DFT results

Calculations on a neutral native N interstitial (N_i) in N1 Ta1 V1 (space group P4/nmm) (24-atom supercell) with DFT (PBEsol) yield an average DOS within approximately ±0.4 eV of the Fermi level of 0.438 states/eV per atom.
With SevenNet-0 (machine-learned potential), we obtain for the (100) surface of Zr4AgCu (space group C2/m) (17.1 Å film) a surface energy of 1.78 J m-2.
Calculations on W (space group Im-3m) with revPBE yield a V/N of 16.3 Å^3/atom. As measured, W (Im-3m) has a volume of 15.85 Å³/atom (diffraction).
Calculations on Co2 Pd1 Si6 (10-10) (space group P-3m1) (6.5 Å thin film) with optB86b-vdW yield a computed bandgap of 0.00 eV.
Calculations on Ni1 Ru1 Si4 (101) (space group P4/mmm) (12.7 Å thin film) with DFT (PBE) yield a vacuum work function of 5.13 eV.
Calculations on a sheet of 3R-NbS2 (space group R3m) (2 layers) with PBE+D3(BJ) yield an average nearest-neighbour interatomic distance of 2.467 angstrom, a thickness between the outermost atoms of 9.065 angstrom and a mean spacing of neighbouring layers of 5.928 angstrom.
With HSEsol, we obtain for rocksalt ZnO (001) (space group Fm-3m) (4.3 Å thin film) an ionisation energy of 6.25 eV. Measurements on ZnO (P63mc) find an ionisation energy of 7.7 eV (hole-blocking layer, quoted as HOMO level).
With DFT (r2SCAN), we obtain for ordered Ta0.5Nb0.5AsO5 (space group Pmc21) (remark: doubtful: it includes the strain energy of another functional's geometry) a ΔE_mix vs. Pnma TaAsO5 and Pnma NbAsO5 of -0.091 meV atom⁻¹.
With DFT (r2SCAN), we obtain for ordered Si0.625Ge0.375 (space group Cm) a formation enthalpy of 0.09 eV/atom.
With DFT (PBE), we obtain for ordered Cs0.5Rb0.5CdBr3 (space group Fm-3m) an electron effective mass m* of 0.16 m₀.
Calculations on Ruddlesden-Popper Ba2PbO4 (001) (space group I4/mmm) (19.9 Å thin film) with DFT (PBEsol) yield an average nearest-neighbour interatomic distance of 2.298 angstrom, a slab thickness d between the centres of the outermost atoms of 17.55 angstrom and a shortest interatomic distance of 2.129 angstrom.
Calculations on C10 Si8 Sn1 Ti1 (space group R3m) with DFT (PBE) (remark: doubtful) yield an elastic stiffness c44 of 89.60 GPa, a ν_VRH of 0.224, a longitudinal sound velocity vl (polycrystalline) of 9.894 km s⁻¹, a shear sound speed (polycrystalline) of 5.899 km s⁻¹ and a Debye temperature from elastic constants of 865.9 K.